Simulation summary

| Formula | Symmetry | Method | Bulk elastic modulus [GPa] | measured |
|---|---|---|---|---|
| calcio-olivine (C2S) | - | r2SCAN | 99 | Ca2SiO4 (P21/c): bulk modulus = 103 GPa (powder) |
| CuPdAl2O4 | R-3m | r2SCAN | 198 | - |
| Co₇Fe₂Si₃ | Immm | r2SCAN | 239 | - |
| NbAlO₃ | Pmn2₁ | r2SCAN | 156 | - |